First-principles data

We ran r2SCAN+U on LiAg2CoF6 (#87) (no spin) and found that its mean atomic volume is 11.3 Å³ per atom.
We ran r2SCAN on LaCuTeSe (#11) and found that its mean atomic volume is 27.3 Å³ per atom.
We ran rev-vdW-DF2 on TlSnClF2 (#38) and found that its mean atomic volume is 25.4 Å³ per atom.
When Cd2TeI2 (#119) is calculated with r2SCAN+rVV10, the mean atomic volume is 38.6 Å³ per atom.
We ran r2SCAN on LiPd4Al3 (#229) and found that its mean atomic volume is 13.9 Å³ per atom.
When CaCu3Zn2 (#66) is calculated with r2SCAN, the mean atomic volume is 15.6 Å³ per atom.
We ran r2SCAN on BaSn4Te5 (#87) and found that its mean atomic volume is 35.0 Å³ per atom.
When t-barium tetrafluorostannate is calculated with rev-vdW-DF2, the mean atomic volume is 17.4 Å³ per atom.
We ran r2SCAN+rVV10 on Li2ZnTe2 (#72) and found that its mean atomic volume is 23.7 Å³ per atom.
When AgAuTe2 (#164) is calculated with r2SCAN+rVV10, the mean atomic volume is 24.5 Å³ per atom.
We ran r2SCAN on BaNi2Si (#59) and found that its mean atomic volume is 19.7 Å³ per atom.
When Tc3IrSi4 (#146) is calculated with r2SCAN, the mean atomic volume is 13.4 Å³ per atom.
When CaYb2Ga2H2 (#139) is calculated with PBE, the mean atomic volume is 18.8 Å³ per atom.
When rubidium trimolybdate (#15) is calculated with r2SCAN, the mean atomic volume is 17.6 Å³ per atom.
When InSn2Cl5 (I4/mcm) is calculated with r2SCAN, the mean atomic volume is 28.5 Å³ per atom.
We ran r2SCAN on Cu3Au-type MnZn3 and found that its mean atomic volume is 13.8 Å³ per atom. In the lab, it shows a volume of 14.38 Å³/atom (diffraction).
When Sc3MoC4 (#71) is calculated with r2SCAN, the mean atomic volume is 11.9 Å³ per atom.
We ran r2SCAN on Ag2CuSbS4 (Pmn21) and found that its mean atomic volume is 22.4 Å³ per atom.
When KNiAs (#129) is calculated with r2SCAN+rVV10, the mean atomic volume is 21.3 Å³ per atom.
When Y2TcRu2Al (#12) is calculated with PBEsol, the mean atomic volume is 17.6 Å³ per atom.
We ran HSE06 on NaY(O2)2 (Fddd) and found that its mean atomic volume is 12.5 Å³ per atom.
We ran PBE on MoBeB4 (#191) and found that its mean atomic volume is 8.1 Å³ per atom.
When Mo2AlB (#194) is calculated with PBEsol, the mean atomic volume is 13.4 Å³ per atom.
We ran r2SCAN+rVV10 on MoSi2P4 (#194) and found that its mean atomic volume is 18.6 Å³ per atom.